2H-SnS2 (space group P-3m1), substitutional Sb impurity at the Sn site, -1.2% (0001) epitaxial strain, dopant fraction 1/9; PBE+D3(BJ); lattice constant a: 3.623 Å; unit-cell edge length c: 5.855 Å; mean dopant–neighbour distance over the 6 closest atoms: 2.616 Å; ΔV/V (per-atom volumes): -0.068 %
Ti7C2N5 (space group C2/m); PBEsol; lattice constant a: 9.483 Å; b-axis lattice constant: 4.221 Å; unit-cell edge length c: 6.689 Å; density: 5.377 g/cm³; mean NN distance: 2.101 Å; conventional unit-cell parameter β: 98.07 deg
D023 TiAl3 (space group I4/mmm); PBE; lattice constant a: 3.898 Å; unit-cell edge length c: 16.67 Å; density: 3.378 g/cm³; mean NN distance: 2.757 Å; minimum interatomic distance: 2.756 Å [observed: a = 5.435, c = 8.577 Å (tetragonal); TiAl3 (D0_22, I4/mmm): density 3.369 g/cm³]
NaNO2 (space group Imm2); r²SCAN; lattice constant a: 3.457 Å; b-axis lattice constant: 5.383 Å; unit-cell edge length c: 5.498 Å [observed: a = 3.518, b = 5.382, c = 5.535 Å (120 K, on the paper's own axes)]
Sn2S3Se (space group Cm); r2SCAN+D3(BJ); lattice constant a: 13.66 Å; b-axis lattice constant: 3.704 Å; unit-cell edge length c: 6.403 Å; density: 4.782 g/cm³; mean NN distance: 2.591 Å; conventional unit-cell parameter β: 117.9 deg
WTiSe2Te2 (space group P-6m2); rev-vdW-DF2; lattice constant a: 3.447 Å; unit-cell edge length c: 13.65 Å
WMo3N4 (space group Cm), substitutional Sn impurity at the W site (site 1 of 2), 1 in every 4 substituted; r²SCAN; lattice constant a: 10.08 Å; b-axis lattice constant: 5.746 Å; unit-cell edge length c: 5.673 Å; mean dopant–neighbour distance over the 6 closest atoms: 2.299 Å; ΔV/V (per-atom volumes): 1.730 %
Sn2CSi5 (space group Cmm2); PBEsol; lattice constant a: 7.566 Å; b-axis lattice constant: 7.748 Å; unit-cell edge length c: 5.517 Å
HgZnC2O6 (space group R-3); PBE; lattice constant a: 4.903 Å; unit-cell edge length c: 16.25 Å
In2GaAlSb4 (space group P3m1), substitutional Zn impurity at the In site (site 1 of 2), ε_biaxial = -2.4%, strain plane (0001) in the ordered-cell basis, doping level 1/8; PBEsol; lattice constant a: 4.356 Å; unit-cell edge length c: 14.80 Å; mean dopant–neighbour distance over the 4 closest atoms: 2.594 Å; ΔV/V (per-atom volumes): -0.612 %
TiMoP2 (space group Imm2); r²SCAN; lattice constant a: 3.202 Å; b-axis lattice constant: 3.302 Å; unit-cell edge length c: 11.16 Å
Ta3WMo3 (space group R3m), substitutional Nb impurity at the Ta site (site 3 of 3), -2.25% (0001) epitaxial strain, dopant fraction 1/12; PBEsol; lattice constant a: 4.400 Å; unit-cell edge length c: 19.94 Å; mean dopant–neighbour distance over the 14 closest atoms: 2.927 Å; ΔV/V (per-atom volumes): -0.015 %
InVO3 (space group Pnma); PBEsol; lattice constant a: 5.343 Å; b-axis lattice constant: 7.642 Å; unit-cell edge length c: 5.217 Å; density: 6.665 g/cm³; mean NN distance: 2.020 Å; minimum interatomic distance: 1.974 Å
α-MgH2 (space group P42/mnm); PBEsol; lattice constant a: 4.469 Å; unit-cell edge length c: 3.005 Å; density: 1.456 g/cm³; mean NN distance: 1.924 Å; average nearest-neighbor distance around Mg (CN = 6): 1.938 Å [observed: a = 4.517, c = 3.021 Å (rutile, 298 K), density 1.45 g/cm³]
Al3PAs2 (space group I-4m2); r²SCAN; lattice constant a: 3.965 Å; unit-cell edge length c: 16.82 Å
CdSnSi2O6 (space group C2/c); r²SCAN; lattice constant a: 10.66 Å; b-axis lattice constant: 9.181 Å; unit-cell edge length c: 5.440 Å; density: 4.950 g/cm³; mean NN distance: 1.749 Å; conventional unit-cell parameter β: 105.0 deg